DFT results

## tungstenite (WS2) (P63/mmc, #194), at 4.5 GPa
vdW-DF-C09 results
volume: 16.4 Å³ per atom
lab value: WS2 (P63/mmc) at ambient pressure: volume 17.68 Å³/atom (diffraction)

## cubic Rh2GaGe (Fm-3m, #225)
r2SCAN results
volume: 13.9 Å³ per atom

## monoclinic Ag2Ga2TeSe3 (C2, #5)
r2SCAN-L results
volume: 26.6 Å³ per atom

## hexagonal BaPtTe (P63/mmc, #194)
PBEsol results
volume: 28.3 Å³ per atom

## tetragonal Pt2InSn (P4/mmm, #123)
PBEsol results
volume: 17.9 Å³ per atom

## orthorhombic MgRuO4 (Pnc2, #30)
TM results
volume: 10.5 Å³ per atom

## trigonal BTe (P-3m1, #164)
r2SCAN+rVV10 results
volume: 21.2 Å³ per atom

## monoclinic SnGe3O8 (P2/m, #10)
PBEsol results
volume: 10.1 Å³ per atom

## tetragonal La3O4I (P4/mmm, #123)
PBEsol results
volume: 20.3 Å³ per atom

## trigonal Ta2WSiC4 (P3m1, #156), -0.8% biaxial strain in the (0001) plane
HSEsol results
volume: 12.4 Å³ per atom

## cubic Ca4Au4BiSb3 (P-43m, #215)
HSE06 results
volume: 26.3 Å³ per atom

## monoclinic FeNiPt8 (P2/m, #10)
PET-OMat-S (machine-learned potential) results
volume: 14.9 Å³ per atom

## MgCdS2 (P-4m2)
MACE-MPA-0 (machine-learned potential) results
volume: 24.7 Å³ per atom

## tetragonal PtCu2Al (P4/mmm, #123)
r2SCAN+rVV10 results
volume: 12.9 Å³ per atom

## rhombohedral Ge5SSe2Te2 (R3m, #160)
PBEsol results
volume: 23.0 Å³ per atom

## tetragonal BaPdAlSi2 (I-4m2, #119)
r2SCAN+rVV10 results
volume: 19.9 Å³ per atom

## tetragonal CaMgZn2Al (I-4m2, #119)
r2SCAN+D3(BJ)-ATM results
volume: 20.3 Å³ per atom

## ZnAl2SnSb4 (I-42m)
PET-OMAD-S (machine-learned potential) results
volume: 30.0 Å³ per atom

## orthorhombic GaAlAsSb (Pmm2, #25), -1.6% biaxial strain in the (001) plane
SG4 results
volume: 25.2 Å³ per atom

## orthorhombic NbC (Cmcm, #63)
PBEsol results
volume: 12.0 Å³ per atom
lab value: NbC (Fm-3m): volume 11.16 Å³/atom (diffraction)

## orthorhombic Bi2GeO5 (Cmc21, #36), +1% biaxial strain in the (001) plane
PBEsol results
volume: 14.6 Å³ per atom
lab value: unstrained Bi2GeO5 (Cmc21): volume 14.46 Å³/atom (diffraction)

## β-ZrSi (Cmcm, #63), +1.2% uniaxial strain along [010]
r2SCAN+SOC results
volume: 17.8 Å³ per atom
lab value: unstrained ZrSi (Cmcm): volume 17.49 Å³/atom (diffraction)

## orthorhombic Al5PAs4 (Imm2, #44)
r2SCAN results
volume: 22.4 Å³ per atom

## rhombohedral LiLa2FeO6 (R-3, #148)
r2SCAN+rVV10 results
remark: not the ground state
volume: 11.1 Å³ per atom